First-principles data

DFT (PBEsol) gives MnRu2Co [P3m1] an average volume per atom of 11.9 Å³ per atom.

DFT (PBE) predicts that KLiAu2 [P4/mmm] (at 2 GPa) has an average volume per atom of 20.7 Å³ per atom.

r2SCAN meta-GGA gives Al3CuNiCo [Cmcm] (pressure: 9 GPa) an average volume per atom of 11.6 Å³ per atom.

DFT (PBE) predicts that ordered In0.6Ga0.4As0.4Sb0.6 [R3m] has an average volume per atom of 31.4 Å³ per atom.

GFN1-xTB (tight binding) predicts that Ge3C2 [Imm2] (pressure: 16 GPa) has an average volume per atom of 12.9 Å³ per atom.

MACE-MPA-0 (machine-learned potential) predicts that NiCu [Amm2] has an average volume per atom of 11.4 Å³ per atom.

SevenNet-0 (machine-learned potential) gives SnCd3In2O8 [Cm] an average volume per atom of 14.9 Å³ per atom.

DFT (PBE) predicts that WNb4Si [P4/mcc] has an average volume per atom of 17.6 Å³ per atom.

GFN1-xTB (tight binding) gives VTiCN [P4/mmm] (ε_[001] = +2%, uniaxial) an average volume per atom of 8.9 Å³ per atom.

PBE+D3 gives SnCu6Sb [Pmm2] (ε_[001] = +3%, uniaxial) an average volume per atom of 14.2 Å³ per atom.

DFT (PBEsol) predicts that NiCoFeMn [Pmm2] (ε_[100] = -0.8%, uniaxial) has an average volume per atom of 10.5 Å³ per atom.

PBE+U predicts that SrMn2F10 [Pc] has an average volume per atom of 16.4 Å³ per atom.

PET-OMAD-S+D3(BJ) (machine-learned potential) predicts that LiSbO2 [Pmma] (under biaxial strain of +3% in the (001) plane) (remark: doubtful: it relaxed to a cell whose proportions differ from the given one's by over 8%) has an average volume per atom of 12.5 Å³ per atom.

PET-OMat-S (machine-learned potential) predicts that PdMg2 [P6_222] has an average volume per atom of 19.2 Å³ per atom.

GFN1-xTB (tight binding) predicts that Ga7AlP3As5 [Pm] has an average volume per atom of 23.1 Å³ per atom.

TPSS gives SrCsF3 [R-3c] an average volume per atom of 22.1 Å³ per atom.

DFT-LDA predicts that gamma-CuI [F-43m] has an average volume per atom of 25.3 Å³ per atom. Measurements on it find a volume of 29.08 Å³/atom (diffraction).

DFT (PBE) predicts that theta-Al2O3 [C2/m] (+4.5% biaxial strain in the (001) plane) has an average volume per atom of 10.3 Å³ per atom. As measured, unstrained Al2O3 (C2/m) has a volume of 9.37 Å³/atom (diffraction).

DFT-LDA gives ZrPbO2Se [P4/mmm] (pressure: 15 GPa) an average volume per atom of 16.1 Å³ per atom.

DFT (PBE) gives PbSnSeTe [P4/mmm] (ε_[001] = +1.5%, uniaxial) an average volume per atom of 32.3 Å³ per atom.

r2SCAN meta-GGA predicts that ordered In0.5Ga0.25Al0.25N [Pm] has an average volume per atom of 13.2 Å³ per atom.

DFT (PBE) gives ordered Ga0.25Al0.75As0.25Sb0.75 [Cm] an average volume per atom of 28.8 Å³ per atom.

DFT (PBE) gives rock-salt ZrN [Fm-3m] an average volume per atom of 12.2 Å³ per atom. As measured, it has a volume of 11.99 Å³/atom (diffraction).

MACE-MPA-0 (machine-learned potential) gives Al2CuRu [Cmme] (ε_[100] = -1.2%, uniaxial) an average volume per atom of 13.4 Å³ per atom.